SiCO₄ (space group Cc) by DFT-PBE → formation energy from the elements -1.70 eV/atom
ScTaRuFe (space group P4mm), (110) surface, 8.7 Å film by DFT-PBEsol → net magnetic moment μ 0.11 μ_B/atom
MoTiSe2Te2 (space group P3m1) by rev-vdW-DF2 → near-Fermi-level density of states (DOS, window half-width ≈ 0.4 eV) 0.444 states/eV per atom
VSnSeS₃, two-dimensional crystal by DFT-PBEsol → mean NN distance 2.394 Å, vertical height h between the lowest and highest atoms 2.887 Å, cell parameter a 3.442 Å, length of lattice vector b 6.331 Å, average bond length from Se to its 3 closest atoms 2.603 Å, average bond length from S to its 3 closest atoms 2.473 Å
HfTiSi2C4 (space group P3m1), Ga substituting for Si (site 1 of 2), 1 in 8 by DFT (r2SCAN) (remark: doubtful: it includes the strain energy of another functional's geometry) → substitutional energy 2.02 eV
lead sulfite (space group P2₁/m), (010)-oriented surface, 8.0 Å film by DFT-PBEsol → surface formation energy 0.43 J/m²
ordered W₀.₅Mo₀.₅S₂ (space group Cm), two-dimensional crystal, 1 layer by PBE+D3(BJ) (remark: doubtful) → m_e* 0.45 m_e
TaSiC₂ (space group P6₃mc) by DFT (LDA) → near-Fermi-level density of states (DOS, window half-width ≈ 0.4 eV) 0.352 states/eV per atom
BaNbO₃ (space group P6₃/mmc) by revTPSS (remark: doubtful: it includes the strain energy of another functional's geometry) → formation energy from the elements -2.69 eV/atom
ordered In₀.₂₅Sc₀.₇₅N (space group Pmm2), under +2% of biaxial strain in the (001) plane ({10-10} on the underlying hexagonal axes) by DFT-PBE → cell parameter a 3.819 Å, length of lattice vector b 4.669 Å, lattice constant c 6.351 Å
NbNiAl₂ (space group I4̄m2), mercury incorporated on the aluminum sublattice (site 1 of 2), 1 in 18 by DFT-PBE → cell parameter a 3.842 Å, lattice constant c 8.129 Å, average of the 12 shortest interatomic distances from the doping site 2.818 Å, volume change per atom 1.164 %
Hf2ZrBC2 (space group P3m1), Ti substituting for Zr, 1 in 4 by DFT-PBE → near-Fermi-level density of states (DOS, window half-width ≈ 0.4 eV) 0.256 states/eV per atom
In₂GeSiO₇ (space group Cm) by DFT (LDA) (remark: doubtful: it includes the strain energy of another functional's geometry) → formation energy from the elements -2.22 eV/atom
B-Ta2O5 (space group C2/c), (001) surface, 10.7 Å film by HSEsol → E_vac − E_CBM 5.23 eV; vs experiment: Ta2O5 (phase not stated): electron affinity = 3.3 eV
W2SSe3 (space group P-1), neutral Se vacancy (site 3 of 3), 24-atom cell, from the pure elements by PET-OMat-S+D3(BJ) (machine-learned potential) → defect formation energy 3.21 eV
La₅Sb₃ (space group P6₃/mcm), neutral lanthanum interstitial, 32-atom cell by DFT (r2SCAN) → near-Fermi-level density of states (DOS, window half-width ≈ 0.4 eV) 0.925 states/eV per atom
geversite (platinum diantimonide), neutral antimony vacancy defect, 24-atom cell, Sb-rich by DFT-PBE → defect formation energy 2.38 eV
ordered SnSi₁.₅Ge₁.₅C (space group R3m), (112̄0)-oriented surface, 3.7 Å film by DFT (r2SCAN) → ionisation energy 4.62 eV
Sr₃As₄ (space group Fdd2), (010)-oriented surface, 4.4 Å film by DFT (r2SCAN) → calculated smallest valence-to-conduction band gap at the same k-point 1.375 eV
niobium phosphide (space group Imm2), silicon incorporated on the phosphorus sublattice (site 1 of 2), under -3% of biaxial strain in the (100) plane, 1 in 18 by PET-OMAD-S (machine-learned potential) → substitutional energy 1.47 eV
alpha-beryllium chloride (space group Ibam), selenium incorporated on the chlorine sublattice, 12.5% Se by r²SCAN+D3(BJ) → net spin magnetization integrated over the cell 1 Bohr magnetons, maximum spin magnetic moment on a single atom 0.535 Bohr magnetons
VNbO4 (space group Imm2) by PET-OMat-S (machine-learned potential) → B_0 104 GPa
niobium ditelluride, antimony incorporated on the niobium sublattice in a sheet, 1 in 12 by DFT-PBE → cell parameter a 3.724 Å, vertical height h between the lowest and highest atoms 3.839 Å, average of the 6 shortest interatomic distances from the doping site 3.044 Å, areal strain based on area per atom 1.796 %
tetragonal spinel lithium zinc niobate, neutral zinc vacancy defect, 28-atom cell by DFT-PBEsol → net spin magnetization integrated over the cell 1.996 Bohr magnetons, maximum spin magnetic moment on a single atom 0.246 Bohr magnetons
ordered Ga₀.₇₅Al₀.₂₅As (space group P4̄m2), mercury incorporated on the gallium sublattice (site 2 of 2), under +1% of biaxial strain in the (001) plane, 1 in 12 by AM05 (remark: doubtful: it includes the strain energy of another functional's geometry) → substitutional energy 0.98 eV
beta-lead(II) oxide, two-dimensional crystal, 1 layer by HSE06@PBE → calculated smallest valence-to-conduction band gap at the same k-point 3.934 eV; vs experiment: bulk PbO (P4/nmm): smallest direct gap = 2.84 eV (300 K, optical absorption)
Li₂AgAl (space group F4̄3m) by DFT-PBEsol → near-Fermi-level density of states (DOS, window half-width ≈ 0.4 eV) 0.336 states/eV per atom
NaHg₂ (space group P6/mmm), (101̄0)-oriented surface, 17.9 Å film by DFT (r2SCAN) → near-Fermi-level density of states (DOS, window half-width ≈ 0.2 eV) 0.373 states/eV per atom
BiSbSeTe₂ (space group P1), neutral antisite antimony on the bismuth sublattice (next to 2 Se and 4 Te), 30-atom cell by DFT-PBEsol → mean radial shift ⟨Δr⟩ of the defect's first neighbours (negative if inward) -0.059 Å, greatest distance moved by any host atom 0.101 Å
Tl₃Br₂I (space group P6̄m2), neutral thallium vacancy defect (next to 3 Br and 3 I), 24-atom cell, from the pure elements by DFT-PBEsol → defect formation energy 1.59 eV
TiSiC₂ (space group Cm), arsenic incorporated on the carbon sublattice (site 3 of 10), 1 in 20 by r²SCAN+D3(BJ) → net spin magnetization integrated over the cell 1 Bohr magnetons, maximum spin magnetic moment on a single atom 0.110 Bohr magnetons
germanium-I, neutral germanium interstitial, 32-atom cell, from the pure elements by AM05 → defect formation energy 3.29 eV